Within DFT (PBEsol), the (0001) facet of hexagonal FePt$_{3}$ in P6$_{3}$/mmc (8.9 Å film) is found to have a surface energy γ of 1.88 J/m².
Within r²SCAN+D3(BJ), a sheet of trigonal AsSeCl in P3m1 (3 layers) (remark: doubtful) is found to have an electron work function of 4.01 eV.
YScTe in P4/nmm was studied in DFT (PBEsol), where its elastic tensor component C$_{33}$ equals 126.9 GPa, its elastic tensor component C$_{44}$ equals 42.49 GPa, its ν (Hill average) equals 0.287, its longitudinal sound velocity v$_{l}$ (polycrystalline) equals 4.563 km s⁻¹, its polycrystalline shear wave velocity equals 2.492 km s⁻¹ and its θ$_{D}$ from the mean sound velocity equals 286.4 K.
Within HSE06 hybrid DFT, a neutral Al-on-In antisite in InAl3N4 in P21 (32-atom cell) is found to have an average displacement of first-nearest-neighbor atoms away from the defect site of -0.198 angstrom and a max. displacement of host atoms of 0.206 angstrom.
A neutral S monovacancy (VS) (site 3 of 3) in rhombohedral CdS in R3m (24-atom cell) was studied in DD-r²SCANH, where its calculated widest band gap in the vicinity of the Fermi level equals 2.767 eV and its calculated E$_{gap}$ (HOMO-LUMO) equals 2.767 eV. Measurements on undoped CdS (P63mc) find a band gap of 2.5 eV.
Within PET-OMAD-S (machine-learned potential), trigonal InAlBP$_{3}$ in P3m1 is found to have an incompressibility of 85 GPa.
Within DFT (PBEsol), the (11-20) facet of rhombohedral Pt$_{2}$CuZn in R-3m (6.9 Å film) is found to have a surface energy γ of 1.96 J/m².
trigonal MgYRh in P31m was studied in r2SCAN meta-GGA, where its cell length a equals 7.289 angstrom and its unit-cell parameter c equals 4.024 angstrom.
The (110) surface of Cr2FeAl in F-43m (8.0 Å film) was studied in DFT (PBEsol) (remark: doubtful), where its mean NN distance equals 2.342 angstrom, its separation of the film's two opposite outermost atomic planes equals 6.631 angstrom and its minimum distance between any two atoms equals 2.228 angstrom.
The (100) surface of In3GaAs2Sb2 in C2/m (6.7 Å film) was studied in DFT (PBEsol) (remark: doubtful), where its electron work function equals 4.20 eV.
Within vdW-DF-cx, a neutral O interstitial in ScZr2InN in P4/mmm (30-atom cell) is found to have a density of states N(E) averaged over approximately E$_{F}$ ± 0.4 eV of 0.604 states/eV per atom.
The (0001) facet of rhombohedral Sr$_{2}$Ca$_{2}$Zn$_{3}$ in R-3m (8.8 Å film) was studied in HSE12 (remark: doubtful: it includes the strain energy of another functional's geometry), where its surface energy γ equals 0.25 J/m².
Within r2SCAN meta-GGA, neutral interstitial H (H$_{i}$) in tetragonal Mg$_{5}$Zn in P4/mmm (54-atom cell) is found to have a density of states N(E) averaged over approximately E$_{F}$ ± 0.4 eV of 0.364 states/eV per atom.
Within r²SCAN+rVV10, a sheet of monoclinic Pb$_{2}$CdO$_{2}$I$_{2}$ in C2/m (2 layers) is found to have a cleavage energy of 0.37 J/m².
A neutral Sr monovacancy (VSr) in monoclinic SrPbCdO$_{2}$Cl$_{2}$ in Cm (28-atom cell, from the pure elements) was studied in DFT (PBEsol), where its formation enthalpy equals 8.25 eV.
Within DFT (PBEsol), a neutral As vacancy (site 2 of 3) in InGa4As5 in I-4m2 (30-atom cell, from the pure elements) is found to have a formation enthalpy of 3.05 eV.